First-principles data

Calculations on AuLi8 (I4/mmm, #139) with DFT-PBEsol yield a shear elastic modulus of 8 GPa and an elastic modulus of 22 GPa.
Calculations on La2MgTe4 (I-42d, #122) with r2SCAN+rVV10 yield a crystallographic density D_x of 6.14 g/cc, a formation energy ΔE_cp relative to the most competing phases of 87 meV atom⁻¹ and a cohesive energy (E_coh) of 4.45 eV per atom.
Calculations on GaSeSi (R-3m, #166) with evGW0 from r2SCAN yield a minimum direct band gap (evGW0) of 2.07 eV.
With r2SCAN+rVV10, we obtain for (H3O)4RhHfF12 (P-1) (remark: the magnetic order is undecided) a maximum on-site magnetic moment of 0.58 μB, a volume magnetization μ_0M of 0.04 T and a FM stabilisation energy against the most favourable competing order of 0.0 meV per magnetic atom.
Calculations on Ca3GaZn2 (C2/c, #15) with DFT-r2SCAN yield a calculated bandgap energy of 0.00 eV.
Calculations on Ag2SeSiTe2 (Cmc2_1, #36) with a search for surface states (r2SCAN+rVV10) yield a calculated extent of unoccupied surface states into the band gap of 0.00 eV, a calculated energy by which filled surface states extend into the bandgap of 0.00 eV and a calculated portion of the bandgap spanned by surface states of 0.00 eV.
Experiment gives GdGe2Mn2 (I4/mmm) a saturation moment per atom of 0.62 μB (tetragonal ThCr2Si2-type, 5 K, vibrating sample magnetometry). Calculations on GdGe2Mn2 (I4/mmm, #139) with DFT-r2SCAN (remark: the magnetic order is undecided) yield a magnetization M of 0.00 μB per atom.
As measured, Dy2S3 (Pnma) has a density of 6.55 g/cm³ (orthorhombic). With DFT-r2SCAN, we obtain for Dy2S3 (Pnma, #62) a crystallographic density D_x of 6.52 g/cc and a formation energy ΔE_cp relative to the most competing phases of 13 meV atom⁻¹.
With DFT-HSE06, we obtain for PS4Tb (I4_1/acd, #142) (remark: 4f levels left out) a calculated bandgap energy of 3.21 eV.
With DFT-r2SCAN, we obtain for CuPb7Sn24Te32 (R3m, #160) a crystallographic density D_x of 6.58 g/cc, a formation energy ΔE_cp relative to the most competing phases of 11 meV atom⁻¹, a cohesive energy (E_coh) of 3.03 eV per atom and a Fermi-level density of states of 0.14 per eV per atom.
With a search for hops corrected in HSE06 (with a learned potential, which alone relaxed some or all structures), we obtain for BiBr4Li (P2/c, #13) (ion: Br, by: vacancy, directions: 1) (remark: here with no correction for the supercell's size) a V_Br hopping barrier E_mig for the easiest percolating pathway at the HSE06 level of 0.397 eV.
Calculations on the (10-10) surface of wurtzite ZnO (P63mc) with r2SCAN+rVV10 yield a specific surface energy of 1.30 J m⁻².
With DFT-r2SCAN, we obtain for a N interstitial (N(i)) in Hf5Si3 (P6_3/mcm, #193) a binding energy E_b of one inserted N atom of 3.91 eV, a volume occupied by a single inserted N atom of -3.2 Å³ and a Δμ_tot of the cell upon incorporation of a single N atom of 0.00 μB.
With r2SCAN+rVV10, we obtain for CaCu6Ge2 (P4/mmm, #123) a calculated bandgap energy of 0.00 eV.
With DFT-HSE06, we obtain for As4Si3 (P-43m, #215) a calculated E_g (direct) of 0.99 eV and a calculated band gap with SOC of 0.88 eV.
Calculations on BaBi2Rh2 (P2_1/m, #11) with r2SCAN+rVV10 yield a magnetization M of 0.00 μB per atom.